Computed values

With r²SCAN+rVV10, we obtain for Cs2Sr3Cl8 (C2/m) a wavenumber of the lowest optical phonon at the Γ point of 33 1/cm and a maximum zone-center phonon frequency with LO-TO splitting of 239 1/cm. Calculations on Bi4As2S3 (P-3m1, #164) with vdW-DF3-opt2 yield a density ρ of 7.56 g/cm³ and an energy above the convex hull of competing phases of 50 meV/atom. Calculations on ordered Ba0.9375Ca0.0625Hf0.25Ti0.75O3 (R3m, #160) with DFT-HSE06 yield a theoretical energy gap including spin-orbit interaction of 4.29 eV, a density ρ of 6.50 g/cm³ and an energy above the convex hull of competing phases of 8 meV/atom. Calculations on the (10-10) surface of TiP-type HfP (P63/mmc) with DFT-r2SCAN yield a surface energy per unit area of 1.45 J/m^2. Calculations on K2AgNbS4 (011) (Fddd, #70) with DFT-r2SCAN yield a surface energy per unit area of 0.14 J/m^2. Calculations on HfZr3CN3 (Pm-3m, #221) with DFT-r2SCAN yield a G of 175 GPa and an E of 429 GPa. With DFT-HSE06, we obtain for aluminium antimonate (Cmmm, #65) a HSE06 Fermi surface complexity factor for electrons of 1, a HSE06 electron effective mass along the lightest direction of 0.28 mₑ, a HSE06 electron effective mass along the heaviest direction of 0.43 mₑ, an assured Nv*K* for electrons (HSE06) of 1, an assured conduction-band density of states effective mass at the HSE06 level of 0.32 mₑ and a minimum vertical separation between the two lowest conduction bands near the CBM (HSE06, up to 5 eV) of 3.57 eV. Calculations on a dilute Nb solute in FeCo4 (I4/m, #87) with DFT-r2SCAN yield a solution enthalpy ΔH_sol of niobium of 0.71 eV, a heat of solution of niobium at its solubility limit of 0.96 eV and a change in supercell volume due to one Nb atom of 7.4 Å^3. With DFT-r2SCAN, we obtain for BiMg2VO6 (Pnma, #62) a density ρ of 5.10 g/cm³, an energy above the convex hull of competing phases of 5 meV/atom and an energy of cohesion of 5.21 eV/atom. Measurements on BiMg2VO6 (Cmcm) find a density of 5.093 g/cm³ (single crystal, calculated from X-ray cell, single-crystal X-ray diffraction). Calculations on AgH2As3O9 (P-1) with r²SCAN+rVV10 yield a volume of 11.5 Å³ per atom. Experiment gives it a volume of 11.83 Å³/atom (293 K, diffraction). Calculations on the (2-10) surface of Co2Ni13 (P-1) with RPBE (remark: on (2−10), next to Ni) yield a RPBE energy barrier for dissociative chemisorption of H2O(g) of 0.90 eV, an activation barrier Ea for H2O(ads) dissociation calculated with the RPBE functional of 1.03 eV, a DFT-RPBE transition state energy for dissociative chemisorption of H2O of 0.903 eV and an E_ads(dissociated H2O, adjacent fragments, RPBE) of -0.19 eV. Calculations on LiNdTi2O6 (001) (Pmc2_1, #26) with DFT-r2SCAN yield a surface energy per unit area of 1.25 J/m^2. Calculations on ZrIr (010) (Cmcm, #63) with DFT-r2SCAN yield a surface energy per unit area of 1.80 J/m^2. Calculations on gallium(II) oxide (Imm2, #44) with DFT-r2SCAN yield a density ρ of 4.65 g/cm³, an energy above the convex hull of competing phases of 37 meV/atom and an energy of cohesion of 4.57 eV/atom. With DFT-r2SCAN, we obtain for ZrMoN (001) (P4/nmm, #129) (remark: on (001), next to Zr) a r2SCAN E_act for CO2_ads dissociation of 1.42 eV, a DFT-r2SCAN reaction barrier for CO2 dissociation starting from the free molecule and clean surface of 0.719 eV, a DFT-r2SCAN energy of side-by-side CO2 dissociation products of 0.36 eV and an energy of the CO2 dissociation transition state with the r2SCAN functional of 0.72 eV. With r²SCAN+rVV10, we obtain for PaScTc2 (331) (Fm-3m, #225) a workfunction of 3.55 eV. With the study of a defect (r²SCAN, against HSE06's band edges), we obtain for a substitutional Ga impurity at the Ge site (Ga_{Ge}) in zinc-blende Ge0.5Si0.5 (F-43m, #216) a mid-gap defect formation energy in the most favourable chemical-potential limit of 0.22 eV. With r²SCANh, we obtain for Ag8Cd15Ga8SnS32 (P1, #1) a theoretical energy gap of 1.65 eV. With DFT-r2SCAN, we obtain for a neutral vacant N site (Va_{N}) in Ca3Ni4Si4N3 (I4/mmm, #139) (in the nitrogen-rich limit) a formation energy E_f of 2.51 eV. Calculations on La9Al5S21 (P6_3, #173) with an estimate of Ce³⁺'s light (r²SCAN+U ΔSCF and a learned potential's force constants) yield a Ce(III) luminescence Stokes shift (est.) of 0.29 eV and an estimated bandwidth of each component of the Ce³⁺ emission doublet at 300 K of 210 meV. With DFT-r2SCAN, we obtain for ZrNi2B2 (110) (I4/mmm, #139) (ISPIN = 1) a surface energy per unit area of 2.75 J/m^2. With DFT-HSE06, we obtain for α-trizinc divanadate a theoretical energy gap of 4.51 eV. Experiment gives it a band gap of 2.96 eV (powder, UV-vis absorption edge with integrating sphere). Calculations on PaZrCo (P4/mbm, #127) with DFT-r2SCAN yield an E_f of -0.14 eV/atom. With DFT-r2SCAN, we obtain for interstitial N in HfZr4O (C2/c) an E_bind (single N interstitial) of 4.21 eV, a ΔV_rel(N_i) of 1.9 Å^3 and a Δμ_tot of the cell upon incorporation of a single N atom of 0.00 μB. With DFT-HSE06, we obtain for RbGaO2 (Pbca, #61) a magnetization M of 0.00 μ_B/atom. With r²SCAN+U, we obtain for BaV10O15 (Cmce, #64) (remark: the magnetic order is undecided) a max. atomic moment of 1.75 μB, a magnetisation μ0M of 0.00 T and an energy gain of the FM state over the most stable alternative spin configuration of -58 meV per magnetic atom. Calculations on CuAu-ordered Ga0.5Al0.5As (P-4m2, #115) with DFT-r2SCAN yield an E_f of -0.54 eV/atom. Calculations on Mn5Si3-type Zr5Si3 (10-12) (P6_3/mcm, #193) with r²SCAN+rVV10 yield a workfunction of 3.88 eV. With RPBE, we obtain for Na2Au (110) (I4/mcm, #140) (remark: relaxed again to a volume 10% larger than its try's) a ΔE_H (RPBE) of 0.02 eV, a ΔE_Cl (RPBE) of -2.37 eV and a DFT-RPBE ΔΔE_ads(H − Cl) of 2.39 eV. With r²SCAN+rVV10, we obtain for SrCdSbH (11-20) (P3m1, #156) an ionization potential (IP) of 4.67 eV. Calculations on Sn4S5 (211) (I4/m, #87) with DFT-r2SCAN yield a r2SCAN-calculated energy of nondissociative adsorption of H2O of -0.47 eV. With r²SCAN+rVV10, we obtain for Ta4MoS10 (Cmcm, #63) a density ρ of 6.59 g/cm³, an energy above the convex hull of competing phases of -3 meV/atom, an energy of cohesion of 5.84 eV/atom and a density of states at the Fermi level of 0.23 per eV per atom.